Calculated properties

RuGa2 [Fddd, no. 70]
functional: BEEF-vdW, with its ensemble's spread
energy of formation: -0.37 eV/atom
measured: formation enthalpy -123 kJ/mol, or -0.425 eV per atom (give or take 0.017, by direct synthesis calorimetry)

PrH2 [Fm-3m, no. 225]
functional: vdW-DF-cx
energy of formation: -0.65 eV/atom
measured: formation enthalpy -200 kJ/mol (single crystal, 298 K)